First-principles data

MgCd3Te3S (space group Cm)
functional: r2SCAN
cell volume per atom: 32.0 Å^3/atom

Sn2SrTe3 (space group P-3m1, No. 164)
functional: B3PW91
cell volume per atom: 34.6 Å^3/atom

CdHgZn2S4 (space group I-4)
functional: PBEsol
cell volume per atom: 21.9 Å^3/atom

ORb6Te2 (space group P-3m1, No. 164)
functional: LDA
remark: doubtful
hole effective mass (harmonic mean over directions): 1.002 m_e

ZrFe4Au (space group F-43m), -1.5% biaxial strain in the (001) plane, other dimensions held
functional: MACE-MPA-0 (machine-learned potential)
strain energy E_s: 8.137 meV atom⁻¹
average in-plane stress (tensile positive): -6.339 GPa

CoNi2Ga (space group P4/mmm)
functional: HSEsol
remark: without LO-TO splitting
highest optical phonon frequency at Γ: 287 1/cm

AgGa3Sc2 (space group P3m1, No. 156)
functional: r2SCAN
bulk resistivity at room temperature: 28.7 μΩ·cm

Rh2Cu3 (space group R-3m)
functional: HSE06
magnetic moment: 0.45 Bohr magnetons per atom

ordered In0.25Al0.75Sb (space group I-42m, No. 121)
functional: PBE0
calculated bandgap: 2.22 eV

epsilon-InSe, uniaxial strain ε = +0.5% along [11-20]
functional: LDA
strain energy E_s: 0.120 meV atom⁻¹
axial stress under uniaxial loading (tensile positive): 0.289 GPa

PbTeZr (space group P4/nmm, No. 129)
functional: PBEsol
elastic stiffness c33: 174.9 GPa
elastic stiffness c44: 43.28 GPa
ν_VRH: 0.267
longitudinal wave velocity of the polycrystalline aggregate: 3.957 km s⁻¹
polycrystalline transverse sound velocity: 2.232 km s⁻¹
Debye temperature from elastic constants: 252.8 K

K2PdS2 (space group Immm)
functional: r2SCAN
ρ_calc: 3.417 g/cm3
average nearest-neighbor distance: 2.728 Å
length of lattice vector a: 3.614 Å
b: 7.140 Å
lattice parameter c: 9.370 Å
average of the 2 shortest interatomic distances from the S site: 2.381 Å

ordered W0.25Mo0.75S2 (space group P-6m2, No. 187), shear strain of +1.12% between the [1-100] and [0001] directions
functional: HSE06+D3(BJ)
calculated lowest direct band-gap energy E_dir: 2.112 eV
strain energy E_s: 0.194 meV atom⁻¹
shear stress component: 0.320 GPa

ordered Hf0.75Ti0.25Ir (space group Imm2, No. 44), biaxially strained by -0.5% in the (100) plane
functional: r2SCAN
lowest optical-branch frequency at the BZ center (negative for an imaginary mode): 56.07 1/cm

Tl2PdCl3Br (space group Amm2), +0.8% uniaxial strain along [001]
functional: WC
calculated bandgap: 0.81 eV

AlCu2Ti (space group P63/mmc, No. 194)
functional: PBEsol
lowest optical-branch frequency at the BZ center (negative for an imaginary mode): 113.3 1/cm
ab-plane electron-phonon resistivity at 300 K: 30.69 μΩ·cm
ρ_ph(300 K) along c: 25.04 μΩ·cm
e-ph coupling constant: 0.234
electron mean free path λ (300 K): 7.170 nm

C4Ca3Co (space group C2/m, No. 12), biaxially strained by +1% in the (100) plane
functional: HSE06
electronic density of states near the Fermi level (within about 0.2 eV): 0.205 states/eV per atom

Sc2InAlN4 (space group Pm), +1.5% biaxial strain in the (010) plane
functional: PBEsol
strain energy E_s: 3.658 meV atom⁻¹
average in-plane stress (tensile positive): 3.149 GPa

spinel MgV2O4 (space group Fd-3m), +1.6% uniaxial strain along [001], other dimensions held
functional: rev-vdW-DF2+U
remark: not the ground state
electronic density of states near the Fermi level (within about 0.4 eV): 0.468 states/eV per atom
spin polarization ratio near the Fermi energy: 100 %
maximum local spin moment: 1.899 μ_B
measured: MgV2O4 (Fd-3m): ordered moment = 0.47 μB (for V, the component along c, at a low temperature, by neutron diffraction, on a single crystal)

BaHBr2 (space group P2/m)
functional: DD-r²SCANH
calculated bandgap: 7.23 eV

ordered SrS0.2Se0.8 (space group I4/mmm, No. 139), at a pressure of 1 GPa
functional: DD-RSH-CAM
calculated lowest direct band-gap energy E_dir: 4.002 eV

CdPb3Sn2Te6 (space group Pm, No. 6), at a pressure of 3 GPa
functional: GAM
cell volume per atom: 34.6 Å^3/atom

PtSi2 (space group Fm-3m, No. 225)
functional: rMS-RPBEl
electronic density of states near the Fermi level (within about 0.2 eV): 0.252 states/eV per atom

AgO4Se (space group P-1, No. 2)
functional: OFR2
calculated bandgap: 0.00 eV